Calculated properties

formula  symmetry  system  method  result  lab value
Ba3In2O6  #139  -  DFT-r2SCAN  calculated Eg 1.36 eV  band gap 2.8 eV (tetragonal, powder)
CaZrAs2  R-3m  -  DFT-r2SCAN  calculated Eg 0.00 eV  -
NaPd3B  P6/mmm  (0001) surface  RPBE  RPBE ΔE_ads(*H) -0.40 eV  -
(116)-oriented Al5Ni2Ta surface  #139  spin-unpolarized  DFT-r2SCAN  E_vac − EF 4.40 eV  -